Simulation summary

Calculations on InGaS2 in Pmn21 with HSE06+BSE yield a refractive index at 589 nm with excitons of 3.305.
Calculations on Al$_5$In$_2$P$_3$Sb$_4$ in R3m with SevenNet-0 (machine-learned potential) yield a volume of 27.6 Å³ per atom.
Calculations on CuRu in P4mm with DFT-r2SCAN yield a formation energy of 0.24 eV per atom.
Calculations on AlRu$_3$Ti$_4$ in Pmmm with DFT-r2SCAN yield a density of states within about 0.2 eV of the Fermi level of 0.431 states/eV per atom.
Calculations on tritin tetroxide in P2$_1$/c ((100) in-plane biaxial strain of +2.4%) with rVV10 (remark: without LO-TO splitting) yield a highest zone-center phonon of 619 cm⁻¹. When Sn3O4 (monoclinic, P21/c) is measured, the highest zone-centre phonon is 700 cm⁻¹ (film, 295 K, Raman).
With DFT-PBEsol, we obtain for Al$_2$InPAs$_2$ in I$\bar{4}$m2 (pressurized to 3 GPa) (remark: without LO-TO splitting) a highest zone-center phonon of 415 cm⁻¹.
With rVV10, we obtain for CdNS$_3$ in R$\bar{3}$ a formation energy of 0.07 eV per atom.
With PBEsol+SOC, we obtain for CuNi$_2$Co in P4/mmm (at the lattice parameters of CoPt$_2$Cu) a calculated band gap of 0.00 eV.
Calculations on Au$_3$Ru in Pm$\bar{3}$m with BEEF-vdW yield a lowest optical phonon at the zone centre (negative if imaginary) of 79.18 cm⁻¹.
Calculations on Zn$_3$BeS$_4$ in I$\bar{4}$2m with GLLB-SC yield a hole mass (harmonic mean over directions) of 0.463 m_e.
Calculations on Ca5Mg3Si4 in P-43m with DFT (LDA) (remark: doubtful) yield a hole mass (harmonic mean over directions) of 7.646 m_e.
Calculations on rock-salt SrS in Fm-3m (+1.6% uniaxial strain along [111]) with PET-OMAD-S (machine-learned potential) yield an energy relative to the unstrained cell of 1.286 meV/atom and a uniaxial stress, positive in tension of 1.006 GPa.
Calculations on C40 CrSi2 in P6222 (+4.5% uniaxial strain along [11-20]) with DFT-PBEsol yield a lowest optical phonon at the zone centre (negative if imaginary) of 196.5 cm⁻¹.
Calculations on MoVS$_4$ in Pm with r2SCAN+D3(BJ) yield a formation energy of -1.06 eV per atom.
With DFT (LDA), we obtain for Zn$_2$Sc$_2$Ba in Cmmm (remark: doubtful: it includes the strain energy of another functional's geometry) a formation energy of -0.06 eV per atom.
With DFT-PBEsol, we obtain for β-silicon nitride a lowest optical phonon at the zone centre (negative if imaginary) of 173.9 cm⁻¹, a mean lattice thermal conductivity at 300 K of 155.9 W/(m K), a lattice thermal conductivity across the c axis at 300 K of 105.6 W/(m K), a lattice thermal conductivity along the c axis at 300 K of 256.5 W/(m K) and a mean lattice thermal conductivity at 300 K with a single isotope of each element of 162.7 W/(m K). When Si3N4 (P63/m) is measured, the thermal conductivity is 30 W/(m K) (ceramic, hot-pressed, average of commercial grades), the thermal conductivity is 69 W/(m K) (in the basal plane, 300 K) and the thermal conductivity is 180 W/(m K) (along c, 300 K).
Calculations on BiY$_2$O$_2$ in I4/mmm (uniaxial strain ∥ [100]: +4.5%) with PET-OMat-S (machine-learned potential) yield a volume of 21.1 Å³ per atom.
Calculations on TaIr5 in C2/m with r2SCAN+rVV10 yield a volume of 14.6 Å³ per atom.
With optB88-vdW, we obtain for ZrKCsF$_6$ in P312 a volume of 22.9 Å³ per atom.
With DFT-PBEsol, we obtain for FrRb<sub>2</sub>I<sub>2</sub>Br in Cm a bulk modulus of 11 GPa.
With rVV10, we obtain for ScHAt$_2$ in P6$_3$/mmc an electron effective mass of 0.87 electron masses.
With AM05, we obtain for GaInMn$_6$C$_2$ in Fm$\bar{3}$m a magnetic moment of 1.55 μB per atom.
With PET-OMAD-S (machine-learned potential), we obtain for Pb$_3$Ga$_2$La$_4$Ge$_3$ in C2 a volume of 27.0 Å³ per atom.
Calculations on TiZn2Al in P4/mmm with DFT-PBEsol yield a density of states within about 0.2 eV of the Fermi level of 0.380 states/eV per atom, a mean Fermi velocity of 5.143 10⁵ m/s, a shear modulus (Hill average) of 79.10 GPa, a Young's modulus (Hill average) of 193.4 GPa, an elastic constant C11 of 202.1 GPa and an elastic constant C12 of 73.79 GPa.